Computed values

Si$_2$CGe in R3m, no. 160
functional: GGA-PBE
atomic volume: 15 Å³ per atom

TiSi$_5$N$_8$ in I$\bar{4}$, no. 82, at 6 GPa
functional: GFN1-xTB (tight binding)
atomic volume: 10 Å³ per atom

Cs$_2$HgGeBr$_6$ in P4/mmm, no. 123, ε$_{biax}$ = -1% in the (001) plane
functional: SevenNet-l3i5 (machine-learned potential)
atomic volume: 36 Å³ per atom

Ag$_2$Se in Pn$\bar{3}$m, no. 224
functional: LDA
atomic volume: 28 Å³ per atom
expt.: Ag2Se (P212121): volume 19.80 Å³/atom (diffraction)

Li$_4$AgInPb$_2$ in R$\bar{3}$m, no. 166
functional: GGA-PBEsol
atomic volume: 19 Å³ per atom

InGaAl2Sb4 in Pm, monoclinic
functional: MACE-MPA-0 (machine-learned potential)
atomic volume: 31 Å³ per atom

Mg2Zn5O7 in R3m
functional: rigid-ion Morse (force field)
atomic volume: 12 Å³ per atom

TiVSn$_2$S$_8$ in C2/m, no. 12
functional: MACE-MPA-0 (machine-learned potential)
atomic volume: 22 Å³ per atom

L12 Pt3Sn in Pm-3m, at 2 GPa
functional: GGA-PBE
atomic volume: 17 Å³ per atom
expt.: Pt3Sn (Pm-3m) at ambient pressure: volume 16.00 Å³/atom (diffraction)

VNbO4 in I-4m2, +0.5% biaxial strain in the (100) plane
functional: LDA
atomic volume: 12 Å³ per atom

Ga3PSb2 in Imm2
functional: SevenNet-l3i5 (machine-learned potential)
atomic volume: 26 Å³ per atom

MnSe in I$\bar{4}$m2, no. 119, ε$_{biax}$ = +2% in the (110) plane
functional: MACE-MPA-0 (machine-learned potential)
remark: doubtful
atomic volume: 27 Å³ per atom
expt.: unstrained MnSe (P63mc): volume 24.70 Å³/atom (diffraction)